Calculated properties

1. KInBr2 [Pmmn]: hybrid DFT (HSE06) theoretical band gap 3.20 eV
2. Cs2AuScI6 [P4/mmm]: rev-vdW-DF2 theoretical band gap 0.33 eV
3. RbVCl6 [R-3]: hybrid DFT (HSE06) theoretical band gap 1.92 eV
4. PbSb2S4 [R-3m]: hybrid DFT (HSE06) theoretical band gap 0.87 eV [expt.: PbSb2S4 (zinkenite, F5_6 orthorhombic, Pnma): band gap 1.13 eV (300 K, photoconductivity spectra)]
5. V2RhAl2 [I4/mmm]: DFT (r2SCAN) theoretical band gap 0.00 eV
6. CsCl-type cesium hydride [Pm-3m]: hybrid DFT (HSE06) theoretical band gap 3.62 eV [expt.: CsH (Fm-3m): band gap 4.4 eV (at zero pressure)]
7. potassium iodate [P-421c]: hybrid DFT (HSE06) theoretical band gap 4.12 eV [expt.: KIO3 (P1): optical gap 4.02 eV (single crystal, 298 K, optical absorption edge)]
8. copper(I) phosphide [Pm-3m]: hybrid DFT (HSE06) theoretical band gap 1.27 eV
9. lithium monoarsenide [P21/c]: evGW0 theoretical band gap 1.27 eV
10. La5Mg [Cmmm]: DFT (PBEsol) theoretical band gap 0.00 eV
11. MoSI [F-43m]: hybrid DFT (HSE06) theoretical band gap 1.70 eV
12. silver tricyanomethanide [Ima2]: hybrid DFT (HSE06) theoretical band gap 4.70 eV
13. SrSn2As2 [R-3m]: HSE06 with spin-orbit coupling theoretical band gap 0.00 eV
14. NaIOF4 [I4]: DD-r2SCANH with spin-orbit coupling theoretical band gap 10.55 eV
15. CaMg2TeO6 [R3]: hybrid DFT (HSE06) theoretical band gap 4.97 eV
16. Ti3SnC2 [P-3m1]: DFT (r2SCAN) theoretical band gap 0.00 eV
17. Cs3Na3As2 [R-3m]: r2SCAN+rVV10 theoretical band gap 0.60 eV
18. Li3In3Mo2O12 [R3]: hybrid DFT (HSE06) theoretical band gap 3.48 eV
19. LiAgTe [P63mc]: r2SCAN+rVV10 theoretical band gap 0.84 eV
20. demicheleite-(Br) (bismuth sulfobromide): DD-RSH-CAM with spin-orbit coupling theoretical band gap 2.34 eV [expt.: band gap 1.95 eV (experimental value quoted from Springer Materials)]
21. cubic antiperovskite K3OCl: hybrid DFT (HSE06) theoretical band gap 2.22 eV
22. NaTl2GaF6 [P21]: hybrid DFT (HSE06) theoretical band gap 4.65 eV
23. NaTe3 [P4/nmm]: r2SCAN+rVV10 theoretical band gap 0.00 eV
24. CaFeO2 [P-421m]: hybrid DFT (HSE06) theoretical band gap 2.81 eV